Computed values

1. LiH [Fm-3m]: r2SCAN meta-GGA volume 8.0 Å3/atom [experiment: volume = 8.45 Å³/atom (diffraction)]
2. rosiaite-type lead metaantimonate, (11-20) face, 5.4 Å film: r2SCAN meta-GGA ionisation energy 7.25 eV
3. ordered Hg0.25Zn0.75S [Cm, monoclinic], (010) face, 9.8 Å film: PBEsol+D3(BJ) (remark: doubtful: it includes the strain energy of another functional's geometry) surface energy σ 0.68 J/m2
4. CsCl-type IrGa [Pm-3m, cubic], Al atom occupying a Ga lattice site (AlGa), 1 in 16: DFT (PBEsol) substitution energy -0.97 eV
5. lead selenide [Cmcm, orthorhombic], 2D sheet, 1 layer: HSE06@PBE E_vac − E_CBM 3.06 eV [experiment: PbSe (Fm-3m): electron affinity = 4.2 eV]
6. NiFe [P-6m2, hexagonal], (11-20) face, 8.6 Å film: DFT (PBE) magnetization M 1.70 Bohr magnetons per atom
7. rutile germanium dioxide, (001) face, 4.3 Å film: PBE0@PBE calculated E_gap 3.00 eV [experiment: bulk GeO2 (rutile, P42/mnm): band gap = 4.68 eV (10 K, optical absorption)]
8. β-MoSi2 [P6222], In substituting for Si, 1 in 18: DFT (PBEsol) calculated HOMO-LUMO energy gap ΔEHL 0.000 eV